## CsCl-type AuTm
BEEF-vdW results
cell volume per atom: 22.8 Å3/atom
measured: volume = 21.73 Å³/atom (diffraction)

## BST50 (space group #225)
optB88-vdW results
cell volume per atom: 12.5 Å3/atom